DFT results

Q: What does DFT (LDA) give for cubic BAs (space group F-43m) (+4.5% uniaxial strain along [111], other dimensions held)?
A: The hole mass (harmonic mean over directions) is 0.241 m_e.

Task: estimate the DFT (LDA) result for Cs2NaYBr6 (space group Fm-3m) (on the lattice of Cs2NaYCl6) (remark: doubtful).
Answer: hole mass (harmonic mean over directions) 0.917 m_e

Q: What does DFT (LDA) give for ScYGaN₃ (scandium yttrium gallium nitride) (space group No. 156) (on the lattice of ScInGaN3)?
A: The hole mass (harmonic mean over directions) is 0.602 m_e.

Task: estimate the DFT-PBEsol result for Al₂AsSb (space group No. 115).
Answer: hole mass (harmonic mean over directions) 0.185 m_e, shear modulus (Hill average) 33.59 GPa, Young's modulus (Hill average) 85.29 GPa, elastic constant C11 113.1 GPa and elastic constant C12 25.93 GPa

Q: What does PBEsol+SOC give for B1 barium selenide?
A: The hole mass (harmonic mean over directions) is 0.401 m_e.

Q: What does DFT-PBE give for wurtzite zinc sulfide (at 7.5 GPa)?
A: The hole mass (harmonic mean over directions) is 0.453 m_e.
When ZnS (P63mc) at ambient pressure is measured, the hole mass is 1.4 m_e (along c, top).

Task: estimate the DFT-PBEsol result for orthorhombic barium chloride (space group No. 62) (remark: doubtful).
Answer: hole mass (harmonic mean over directions) 1.117 m_e

Task: estimate the DFT-r2SCAN result for rock-salt cesium fluoride (at 6 GPa).
Answer: hole mass (harmonic mean over directions) 1.485 m_e